Simulation summary

Na4Ti5O12 (space group P-3) / r²SCAN / enthalpy of formation -2.98 eV/atom
Ca$_{3}$LuPd$_{4}$ intermetallic (space group Im$\bar{3}$m, No. 229) / r²SCAN, at 300 K with vibrations / mean atomic volume at T = 300 K (r²SCAN, lattice vibrations included) 21.29 Å^3/atom
cinnabar HgTe (space group P3$_{1}$21, No. 152) / HSE / calculated band-gap energy 0.96 eV [experiment: HgTe (F-43m): band gap 0.0 eV (300 K)]
magnesium rhodium phosphide (Mg$_{4}$Rh$_{7}$P$_{6}$) (space group Im$\bar{3}$m, No. 229) / PBEsol, Reuss's bound at 300 K / Reuss lower bound on the bulk modulus at T = 300 K from GGA-PBEsol 162.4 GPa
barium titanium oxide (BaTiO$_{3}$) (space group I$\bar{4}$3m, No. 217) / r²SCAN / total magnetic moment per atom 0.00 μB/atom
MnIr$_{4}$ intermetallic (space group I4/m, No. 87) / time-dependent LDA / energy loss at the strongest EEL peak by time-dependent density functional theory 32.6 eV
PbBrCl$_{3}$ (space group C2/m, No. 12) / r²SCAN / volume 30.0 Å^3/atom
pyrite CuTe$_{2}$ / anisotropic Eliashberg theory in PBEsol / T$_{c}$ obtained by solving the anisotropic Eliashberg equations 1.1 K [experiment: superconducting temperature 1.3 K (roughly, by transport and specific heat, on a single crystal)]
bismuth bromide (BiBr$_{3}$) (space group Cmcm, No. 63) / r²SCAN+D4 / enthalpy of formation -0.74 eV/atom [experiment: BiBr3 (P21/c): formation enthalpy -276.1 kJ/mol (298 K)]
chalcopyrite CuGaSe$_{2}$ (space group I$\bar{4}$2d, No. 122) / HSE / calculated minimum vertical gap between the valence and conduction bands 1.36 eV / theoretical density 5.46 g cm⁻³ / E$_{compound}$ − E$_{competing}$ phases -93 meV/atom [experiment: band gap 1.68 eV (bulk), density 5.56 g/cm³ (chalcopyrite)]
TiO(C2O4) (space group Imm2) / r²SCAN+rVV10 / lowest optical phonon frequency 176 cm⁻¹ / highest optical phonon frequency for q → 0 including the nonanalytic term 1791 cm⁻¹ / combined spectral width of the hyperbolic regions 719 cm⁻¹ / ω$_{min}$ of the polar optical modes 213 cm⁻¹
NaICl4 (space group I4/mcm) / HSE / calculated band-gap energy 3.18 eV
LuHS (space group P$\bar{6}$m2, No. 187) / HSE / calculated minimum vertical gap between the valence and conduction bands 2.96 eV
TiRuRhIn intermetallic (space group P4$_{2}$/mmc, No. 131) / r²SCAN / theoretical density 9.90 g cm⁻³ / cohesive energy 5.37 eV/atom / N(E$_{F}$) 0.18 per eV per atom
magnesium zinc oxide (MgZn$_{5}$O$_{6}$) (space group Cm, No. 8) / DD-r²SCANH with spin-orbit coupling / DD-r2SCANH minimum direct gap minus fundamental gap 0.00 eV
CdCN$_{2}$ (space group R$\bar{3}$m, No. 166) / HSE / calculated minimum vertical gap between the valence and conduction bands 3.73 eV
Ti3Re3BeSi2 (space group P-62m) / GGA-PBEsol / ω$_{log}$ 22.0 meV / clean-limit London penetration depth 77 nm / ξ$_{0}$ (clean limit) 236 nm / Fermi-surface variation of the superconducting energy gap Δ 82 % / product λ⟨ω²⟩ of EPC constant and mean square phonon frequency 344 meV²
Pb$_{6}$B$_{10}$O$_{21}$ (space group P$\bar{1}$, No. 2) / r²SCAN / conduction-band effective mass 1.54 m_0
CaIn2P2 (space group P63/mmc) / r²SCAN / calculated minimum vertical gap between the valence and conduction bands 1.05 eV
TeSeO$_{4}$ (space group P4$_{2}$/m, No. 84) / r²SCAN / volume 15.8 Å^3/atom [experiment: TeSeO4 (P1): volume 15.14 Å³/atom (diffraction)]
LiScS2 (space group R-3m) / HSE / calculated band-gap energy 2.48 eV
MgPt intermetallic (space group P4/mmm, No. 123) / r²SCAN / volume 15.4 Å^3/atom
MgCd3Se4 (space group P-43m) / HSE / calculated minimum vertical gap between the valence and conduction bands 2.04 eV
rubidium cadmium antimonide (RbCdSb) (space group P2$_{1}$3, No. 198), temperature: 300 / r²SCAN / largest eigenvalue of κ$_{lat}$ (r2SCAN, phonon BTE, T = 300 K) 0.68 W/(m K) / lowest directional κ$_{L}$ at 300 K (r2SCAN, phonon BTE) 0.68 W/(m K) / κ$_{L}$,max/κ$_{L}$,min at 300 K (r2SCAN, BTE) 1.00 / average lattice thermal conductivity κ$_{L}$ at 300 K without isotope scattering (Boltzmann transport equation, r2SCAN) 0.68 W/(m K) / mean relative phonon linewidth at 300 K (BTE, r2SCAN) 3.4 % / fraction of the phonon thermal conductivity carried by interband tunneling at 300 K (r2SCAN BTE) 12 %